DFT results

γ-O₇Si₂Y₂, (100) surface plane / r²SCAN (remark: perhaps lowered by a distortion) / surface energy 1.2 J m-2
HfTe5 (Cmcm) / r2SCAN+D4 / E_form -0.5 eV/atom
La₄O₄SSe₂ (Amm2) / HSE / κ_lat (a axis, 300 K, HSE06 BTE) 3.91 W/m·K / bb component of the lattice thermal conductivity tensor at 300 K (BTE with HSE06 force constants) 5.26 W/m·K / lattice thermal conductivity along the c axis at 300 K (BTE, HSE06) 2.05 W/m·K / phonon mean-free-path at a normalised accumulated thermal conductivity of 0.5 at 300 K (Peierls–Boltzmann equation, HSE06) 12.4 nm / average isotopically pure lattice thermal conductivity at 300 K (BTE, HSE06) 3.76 W/m·K / Γ_4ph/Γ_total of heat-carrying modes (300 K, BTE, HSE06) 6.4 %
CsIr₂P₂ (I4/mmm) / r²SCAN / E_form -0.8 eV/atom
Cu₇Zn₉ (Pm3̄m) / LDA / calculated density 8.96 g/cm^3 / E_compound − E_competing phases 30 meV per atom / D(EF) 0.22 per eV per atom
AgCdCuGeSe₄ (I4̄) / MPB, on r2SCAN with the gap of HSE06 / smallest centre-to-centre separation of a waveguide pair at λ = 1550 nm 1191 nm
Ni₃O₈V₂ (Cmce) / HSE06, on the structure from r2SCAN+U, of the electrons alone, at long wavelengths / n 2.170 / double refraction 0.024
Bi₂Pt₃Se₂ (I2₁3) / r2SCAN+rVV10 / magnetic moment 0.0 μB/atom
InNb₅ (Cmmm) / r²SCAN / shear modulus 58 GPa / Young modulus 155 GPa
GeN₂Ti₃ (P6₃/mmc) / r2SCAN with the coupling to phonons / r2SCAN electronic specific heat coefficient γ, including any spin-orbit correction 9.03 mJ/(mol K²)
ordered Mg₀.₇₅Zn₀.₂₅S (P4̄3m) / DD-r2SCANH with spin-orbit coupling / computed electronic band gap 5.1 eV
Pd₄Se (P4̄2₁c) / r²SCAN / degree of current spin polarization (negative when minority-spin dominated) 0.00 % / lowest Drude plasma frequency in any crystal direction 2.29 eV / ωp (maximum over directions) 2.75 eV / resistivity × mean free path (ρλ) 23.5 10⁻¹⁶ Ω m² / best-axis resistivity scaling figure of merit ρ0 × λ 20.6 10⁻¹⁶ Ω m² / (ρλ)_max (worst axis) 32.7 10⁻¹⁶ Ω m²
Hf₂Zn (I4/mmm) / r2SCAN with the coupling to phonons / γ (r2SCAN) 6.87 mJ/(mol K²)
Al₂Au₂Sr (P4/nmm), (113) surface plane / r²SCAN / surface energy 1.0 J m-2
AlSn₂Zr₅ (I4/mcm), (112) surface plane / r²SCAN / surface energy 1.7 J m-2
InNTi₂ (P6₃/mmc) / linear response in r2SCAN / electron-phonon mass enhancement parameter λ 0.44
As₂O₆Sr (P3̄1m), (112̄2) surface plane / r²SCAN / surface energy 0.8 J m-2
TlBaVO4 (Pnma) / r²SCAN / computed electronic band gap 3.8 eV
TiTaN (P3m1) / r2SCAN with the coupling to phonons / γ (r2SCAN) 2.14 mJ/(mol K²)
Hg₃Rb₂S₈Sn₂ (P2₁/c), (001) surface plane / r2SCAN+rVV10 / valence band maximum below the vacuum level 5.6 eV
FeO₃Tb (R3̄) / r2SCAN+U / bulk modulus K 172 GPa [measured: FeO3Tb (orthorhombic perovskite, Pnma): bulk modulus 181 GPa (powder, synchrotron XRD in diamond anvil cell)]
AgBaErS₃ (C2/m) / HSE (remark: 4f moments left out) / magnetic moment 0.0 μB/atom
Ca2InTaO6 (R3) / HSE / computed minimum direct band gap 5.90 eV / computed band gap with SOC 5.74 eV
AsCoHf₂ (P2₁/m) / r²SCAN / shear modulus 87 GPa / Young modulus 219 GPa
Al₄MnSe₈Zn (P4̄) / Boltzmann equation in r2SCAN+rVV10 (remark: without scattering by spins) / lattice thermal conductivity anisotropy ratio κ_max/κ_min at 300 K (BTE, r2SCAN) 1.15 / κ_lat along the lowest-conductivity axis (T = 300 K, BTE, r²SCAN) 6.48 W/m·K / mean phonon thermal conductivity κph at 300 K calculated using r2SCAN with van der Waals corrections 6.8 W/m·K
Ir₃Mg₂Zr (Cmmm) / r²SCAN / magnetic moment 0.0 μB/atom
ordered Mg₀.₅Zn₀.₅S (Pna2₁), temperature: 300 / HSE / HSE06 BTE lattice thermal conductivity κL in the best-conducting direction at 300 K 13.42 W/m·K / average isotopically pure lattice thermal conductivity at 300 K (BTE, HSE06) 13.32 W/m·K / Γ_4ph/Γ_total of heat-carrying modes (300 K, BTE, HSE06) 8.3 % / phonon mean-free-path at a normalised accumulated thermal conductivity of 0.5 at 300 K (Peierls–Boltzmann equation, HSE06) 172.2 nm / κ_lat (a axis, 300 K, HSE06 BTE) 12.33 W/m·K / bb component of the lattice thermal conductivity tensor at 300 K (BTE with HSE06 force constants) 12.88 W/m·K
Ni₄Sc₃Si₄ (Immm) / r2SCAN+rVV10 / volume 14 Å³ per atom
LiRbS₂Zn (I4̄m2), (105) surface plane / r2SCAN+rVV10 / surface energy 0.5 J m-2
AlCr₃Mg₂S₈ (R3̄m) / HSE / phonon mean-free-path at a normalised accumulated thermal conductivity of 0.5 at 300 K (Peierls–Boltzmann equation, HSE06) 140.6 nm / Γ_4ph/Γ_total of heat-carrying modes (300 K, BTE, HSE06) 4.1 %
BaSm2O4 (Pnma) / r2SCANh / static dielectric constant ε0 20
S₃Sc₄ (Cmmm) / isotropic Eliashberg theory in r2SCAN / r2SCAN superconducting transition temperature from isotropic Eliashberg theory including any spin-orbit correction 0.1 K